Computed values

Mo₂Se₃Te (P3m1), biaxially strained by -1% in the (0001) plane
functional: MACE-MPA-0+D3(BJ) (machine-learned potential)
volume: 21 Å³/atom

CdSn3O4 (P4mm)
functional: PBE+D3(BJ)
volume: 18 Å³/atom

Ru₄Cu₃Al₃ (C2/m), biaxially strained by -1.5% in the (001) plane
functional: r2SCAN meta-GGA
volume: 13 Å³/atom

hcp Mg (P6₃/mmc)
functional: EAM (force field)
volume: 23 Å³/atom
experiment: volume = 23.79 Å³/atom (diffraction)

TiWO₅ (Pmn2₁), biaxially strained by +0.75% in the (100) plane
functional: PET-OMat-S (machine-learned potential)
volume: 14 Å³/atom

CsPdIn (F4̄3m), at 1.5 gigapascals
functional: MS2
volume: 31 Å³/atom

BaCoSnSe₄ (I4̄)
functional: DFT (PBE)
volume: 31 Å³/atom

SiSn (Pm3̄m), at 2 gigapascals
functional: CHGNet 0.3.0 (machine-learned potential)
volume: 21 Å³/atom

Ni4AgCuSn2 (R-3m), +0.75% biaxial strain in the (10-10) plane
functional: MACE-MPA-0 (machine-learned potential)
volume: 14 Å³/atom

CdZnSSe (P3m1), biaxially strained by -2.4% in the (0001) plane
functional: DFT (PBE)
volume: 24 Å³/atom

Ge₅S₂Te₃ (I4/mmm)
functional: DFT (PBEsol)
volume: 23 Å³/atom

LiCuMn₄S₈ (F4̄3m)
functional: DFT (PBE)
volume: 17 Å³/atom